Simulation summary

[r²SCAN+U] TlMnAuO5 in Pbam, No. 55: calculated band gap = 0.26 eV
[r2SCAN meta-GGA] Ag2Be9S10 in P-4m2: calculated band gap = 1.35 eV
[HSE06 hybrid DFT] Ga2OCl4 in P-1: calculated band gap = 4.64 eV
[r2SCAN meta-GGA] YSb in P-6m2, No. 187: calculated band gap = 0.00 eV
[r²SCAN+U] CaV2O6 in Cmme: calculated band gap = 3.23 eV
[r2SCAN meta-GGA] Ti2ZnN in P63/mmc, No. 194: calculated band gap = 0.00 eV
[HSE06 hybrid DFT] AgBe3AlO5 in R3m, No. 160: calculated band gap = 3.64 eV
[r²SCAN+U] NaCuO2 in Pnnm, No. 58: calculated band gap = 1.52 eV
[HSE06 hybrid DFT] BiSiBO5 in P31: calculated band gap = 5.21 eV
[vdW-DF-cx] Na5Ca2LaN2 in P3m1, No. 156: calculated band gap = 0.00 eV
[HSE06 hybrid DFT] Be2B3C2N7 in P1: calculated band gap = 3.35 eV
[r2SCAN meta-GGA] Nb15Si4N21 in P3m1, No. 156: calculated band gap = 0.00 eV
[r²SCAN+U] Li2VO3 in Cc, No. 9: calculated band gap = 0.85 eV
[HSE06 hybrid DFT] BaEuF4 in P21/m, No. 11: calculated band gap = 3.41 eV
[r2SCAN meta-GGA] BaLaThTe3 in P3m1, No. 156: calculated band gap = 0.00 eV
[r2SCAN meta-GGA] Y4RhAl12 in Im-3m, No. 229: calculated band gap = 0.00 eV
[r2SCAN meta-GGA] Ca2OCl2 in C2/c: calculated band gap = 5.11 eV
[HSE06 hybrid DFT] CaLa2Ta2N6 in I4/mmm, No. 139: calculated band gap = 0.77 eV
[GGA-PBEsol] ZrTiPt2 in P-1, No. 2: calculated band gap = 0.00 eV
[HSE06 hybrid DFT] Ca2FePdH6 in P-3m1, No. 164: calculated band gap = 1.86 eV
[HSE06 hybrid DFT] GeOF2 in Pna21, No. 33: calculated band gap = 6.62 eV
[r2SCAN meta-GGA] PaC in Fm-3m, No. 225: calculated band gap = 0.00 eV
[r2SCAN meta-GGA] Zr2Ti2Nb5Pb in P4/mmm: calculated band gap = 0.00 eV
[r2SCAN meta-GGA] WSb2O6 in Aea2, No. 41, spin-unpolarized: calculated band gap = 2.03 eV; vs observed: WSb2O6 (P-1): band gap 2.38 eV (nanostructure, UV-vis absorption edge of a suspension)